Calculated properties

When vanadium hafnium sulfide (VHfS4) (P-6m2) is calculated with HSE06+D3(BJ), the net spin moment is 0.2 μ_B/atom.
We ran HSE06 hybrid DFT on GeSi3 (Pmma) (uniaxial [100] strain of -1%) and found that its calculated smallest direct gap is 1.121 eV.
We ran rev-vdW-DF2 on 2H-SnS2 (P-3m1) (+0.75% shear strain between [1-100] and [0001]) (remark: doubtful: the differences between the cells may be largely numerical noise or rounding) and found that its c-axis κ_lat at 300 K is 2.152 W/(m K). Measurements on SnS2 (P-3m1) find a thermal conductivity of 3.45 W/(m K) (nanostructure, 16 nm, in the basal plane, 295 K, microfabricated thermoelectric measurement platform).
We ran PET-OMAD-S (machine-learned potential) on intermetallic Y2Pt3PdAl2 (P3m1) and found that its bulk modulus K is 126 GPa.
We ran RPA@PBEsol on intermetallic VCo (Pm-3m) (remark: doubtful: it includes the strain energy of another functional's geometry) and found that its formation energy per atom is -0.1 eV/atom.
We ran PET-OMAD-S (machine-learned potential) on Ga2TeSe (R-3m) (remark: without LO-TO splitting) and found that its highest Γ-point phonon frequency is 165 cm^-1.
We ran HSE06 hybrid DFT on intermetallic AgLaYAl (F-43m) (keeping the MgLaYAl lattice) and found that its near-Fermi-level density of states (DOS, window half-width ≈ 0.2 eV) is 0.653 states/eV per atom and its Fermi-surface average of v_F is 2.933 10⁵ m/s.
We ran HSE06 hybrid DFT on intermetallic HfNb5 (Cmmm) and found that its near-Fermi-level density of states (DOS, window half-width ≈ 0.2 eV) is 1.206 states/eV per atom, its Voigt–Reuss–Hill shear modulus is 27.59 GPa, its VRH Young's modulus is 78.25 GPa, its Poisson's ratio ν_H in the Hill approximation is 0.418, its longitudinal sound velocity v_l (polycrystalline) is 4.516 km/s and its transverse elastic wave velocity in the polycrystal is 1.697 km/s.
We ran Stillinger-Weber (force field) on HgS (P42/mnm) and found that its volume is 27 A^3/atom. As measured, HgS (F-43m) has a volume of 25.05 Å³/atom (diffraction).
When intermetallic CaNiZn (Imma) (keeping the CaNiAu lattice) is calculated with r2SCAN meta-GGA, the average nearest-neighbor distance is 2.745 Å and the mean Zn-site bond distance (CN = 12) is 2.906 Å.
When potassium palladium oxide (K2PdO2) (Cmc2_1) is calculated with MS-B86bl, the volume is 18 A^3/atom.
When intermetallic TaNbPt2 (C2/m) is calculated with DFT (PBEsol), the longitudinal sound velocity v_l (polycrystalline) is 4.948 km/s, the transverse elastic wave velocity in the polycrystal is 2.648 km/s and the Debye temperature derived from elastic moduli is 350.0 K.
When mercury indium selenide (HgIn2Se2) (R-3m) is calculated with MS2, the CBM effective mass is 0.18 mₑ.
We ran SevenNet-0 (machine-learned potential) on LaLiSTe (R-3m) (+1.5% biaxial strain in the (10-10) plane) and found that its volume is 28 A^3/atom.
We ran DFT (PBEsol) on CsAlSi (P-6m2) (remark: without LO-TO splitting) and found that its highest Γ-point phonon frequency is 428 cm^-1.
When intermetallic V8Au (I4/mmm) (+2% isotropic strain within the (001) plane) is calculated with r2SCAN+SOC, the near-Fermi-level density of states (DOS, window half-width ≈ 0.2 eV) is 0.999 states/eV per atom.
When cesium sodium telluride (CsNaTe) (P-6m2) is calculated with DD-PBE0, the calculated band gap is 3.0 eV.
We ran HSE06 hybrid DFT on zinc mercury sulfide (ZnHgS2) (Pmn2_1) and found that its directionally averaged hole effective mass (harmonic mean) is 0.334 mₑ and its alloy formation enthalpy from the P42/mnm parent compounds ZnS and HgS is 30.91 meV per atom.
When Zn4MgSeTe4 (R3m) is calculated with PET-OMat-S (machine-learned potential), the volume is 29 A^3/atom.
When HgCd2SSe2 (Cmc2_1) is calculated with PET-MAD-S 1.6 (machine-learned potential) (remark: without LO-TO splitting), the highest Γ-point phonon frequency is 265 cm^-1.
We ran r2SCAN meta-GGA on tetragonal Cu3AsS4 and found that its near-Fermi-level density of states (DOS, window half-width ≈ 0.2 eV) is 0.077 states/eV per atom.
We ran r2SCAN meta-GGA on scandium aluminum nitride (ScAlN2) (Pmmn) and found that its lattice parameter a is 3.007 Å, its b-axis length is 4.382 Å, its c-axis lattice parameter is 6.020 Å, its ρ is 4.185 g/cm³, its average nearest-neighbor distance is 2.075 Å and its shortest center-to-vertex distance in the N coordination polyhedron is 2.025 Å.
We ran LDA+SOC on intermetallic MgYPdAu (F-43m) and found that its near-Fermi-level density of states (DOS, window half-width ≈ 0.2 eV) is 0.552 states/eV per atom and its Fermi-surface average of v_F is 6.365 10⁵ m/s.
We ran MACE-MPA-0 (machine-learned potential) on intermetallic LuNi3Cu2 (P6/mmm) and found that its highest zone-center phonon frequency of the computed cell is 317.3 cm^-1.
We ran HSE06 hybrid DFT on barium magnesium tin selenide (BaMgSnSe4) (P4/nbm) and found that its calculated band gap is 2.7 eV.
When CaZr2SeO8 (Cmmm) is calculated with DFT (PBEsol) (remark: without LO-TO splitting), the highest Γ-point phonon frequency is 770 cm^-1.
We ran HSE06 hybrid DFT on GdZn2Al2 (I4/mmm) and found that its bulk modulus K is 82 GPa.
We ran PET-OMat-S (machine-learned potential) on strontium gold copper germanide (SrAuCuGe2) (I-4m2) (+0.75% isotropic strain within the (001) plane) and found that its elastic strain energy is 0.662 meV per atom and its avg. in-plane stress (+ = tension) is 0.709 GPa.
We ran DFT (PBEsol) on Fe2Sr2OS2Cl2 (I4/mmm) (uniaxial [001] strain of -2%) (remark: without LO-TO splitting) and found that its highest Γ-point phonon frequency is 346 cm^-1.
We ran r2SCAN meta-GGA on intermetallic CaLaIrIn (Amm2) and found that its calculated band gap is 0.0 eV.
We ran r2SCAN meta-GGA on platinum tetrafluoride (Fdd2) and found that its lowest zone-centre optic mode frequency (negative when imaginary) is 79.27 cm^-1, its mean electronic dielectric constant ε_∞ is 3.615 and its zero-frequency electronic refractive index (directional average) is 1.901.
We ran r2SCAN meta-GGA on lutetium aluminum oxide (Lu3AlO) (Pm-3m) and found that its lattice parameter a is 4.575 Å, its ρ is 9.850 g/cm³, its average nearest-neighbor distance is 2.477 Å and its average distance d_avg from Lu to the 2 nearest atoms is 2.287 Å.